First-principles data

In experiments on Mg (P63/mmc), the volume is 23.79 Å³/atom (diffraction). We ran revPBE on hexagonal close-packed Mg and found that its volume is 23.6 Å3/atom.

Experimentally, Na5Al3F14 (P4/mnc) has a formation enthalpy of -7581.4 kJ/mol (chiolite, single crystal, 298.15 K, solid-electrolyte emf). We ran OFR2 on chiolite (Na$_{5}$Al$_{3}$F$_{14}$) and found that its formation energy from the elements is -3.21 eV/atom.

Measurements on TiN (Fm-3m) find a shear modulus of 192 GPa (cubic), a Young's modulus of 440 GPa, a Poisson's ratio of 0.22, a C11 of 625 GPa (cubic) and a C12 of 165 GPa (cubic). We ran PBE on rock-salt TiN (Fm$\bar{3}$m, no. 225) and found that its effective isotropic shear modulus μ is 187 GPa, its E (polycrystalline average) is 459 GPa, its isotropic Poisson ratio ν is 0.226, its elastic constant C$_{11}$ is 583 GPa, its elastic constant C$_{12}$ is 127 GPa and its elastic constant C$_{13}$ is 127 GPa.

As measured, VN (Fm-3m) has a bulk modulus of 267.7 GPa (film, from elastic constants measured by line-focus acoustic microscopy). We ran HSE06 on delta-VN and found that its incompressibility is 268 GPa.

In experiments on KZnF3 (Pm-3m), the bulk modulus is 79.97 GPa (perovskite, 295 K, adiabatic, ultrasonic pulse). When perovskite KZnF3 (Pm-3m) is calculated with r2SCANh, the incompressibility is 86 GPa.

When Gd(NO3)(OH)2 (P21) is calculated with PBE0, the calculated direct gap E$_{g}$^dir is 6.58 eV.

Experiment gives SrGe2 (P-3m1) a = 4.104, c = 5.165 Å (experimental value quoted from Evers et al.). When SrGe$_{2}$ (P$\bar{3}$m1, no. 164) is calculated with r2SCAN+D4, the length of lattice vector a is 4.113 Å and the unit cell dimension c is 5.141 Å.

Experimentally, Ga2S3 (γ, F-43m) has a zone-centre LO phonon of 10.8 THz (298 K, infrared reflectivity). When monoclinic Ga$_{2}$S$_{3}$ (Cc, no. 9) is calculated with PBE, the highest Γ-point phonon frequency including LO-TO splitting is 409 1/cm.

When Ca$_{4}$Al$_{6}$WO$_{16}$ (I$\bar{4}$3m, no. 217) is calculated with BEEF-vdW, the formation energy from the elements is -3.00 eV/atom.

Experimentally, Cu2ZnSiS4 (Pmn21) has a smallest direct gap of 3.39 eV (wurtz-stannite, single crystal, E perpendicular to c, extrapolated to 0 K, piezoreflectance). When wurtz-stannite Cu$_{2}$ZnSiS$_{4}$ (structure from r2SCAN relaxation) is calculated with r2SCANh, the calculated direct gap E$_{g}$^dir is 2.52 eV.

Experimentally, Ba2V4Te3O18 (C2/c) has a volume of 15.09 Å³/atom (293 K, diffraction). When Ba$_{2}$V$_{4}$Te$_{3}$O$_{18}$ (C2/c, no. 15) is calculated with PBE0, the volume is 15.7 Å3/atom.

When ottemannite Sn$_{2}$S$_{3}$ is calculated with revPBE (remark: it relaxed far from the starting structure), the calculated direct gap E$_{g}$^dir is 1.55 eV.

In experiments on VB2 (P6/mmm), a = 2.998, c = 3.056 Å (C32, V-rich). We ran PBE+D3 on AlB2-type VB2 (P6/mmm) and found that its length of lattice vector a is 2.969 Å and its unit cell dimension c is 2.985 Å.

When YVO$_{4}$ (I4$_{1}$/amd, no. 141) is calculated with PBE+D3 (remark: the highest of several in any direction), the ω$_{LO}$(Γ) is 941 1/cm.

We ran an optimally tuned hybrid with spin-orbit coupling on La3CuO2S3 (Pnma) (on the r2SCAN structure) and found that its calculated direct gap E$_{g}$^dir is 2.22 eV.

In experiments on Tl6SeI4 (P4/mnc), a = 9.18, c = 9.68 Å. When Tl6SeI4 (P4/mnc) is calculated with r2SCAN+D3, the length of lattice vector a is 9.186 Å and the unit cell dimension c is 9.747 Å.